Computed values

Within PBEsol, ordered GaP0.5As0.5 in Cm, No. 8 ((100) in-plane biaxial strain of -3%) is found to have a calculated band gap of 0.66 eV. When unstrained GaP0.5As0.5 (alloy, F-43m) is measured, the band gap is 2.0 eV (300 K). Within GW (G₀W₀@LDA), wurtzite InP in P63mc is found to have a calculated smallest direct gap of 1.281 eV. Experimentally, InP (P63mc) has a band gap of 1.42 eV (nanostructure, 300 K, photoluminescence).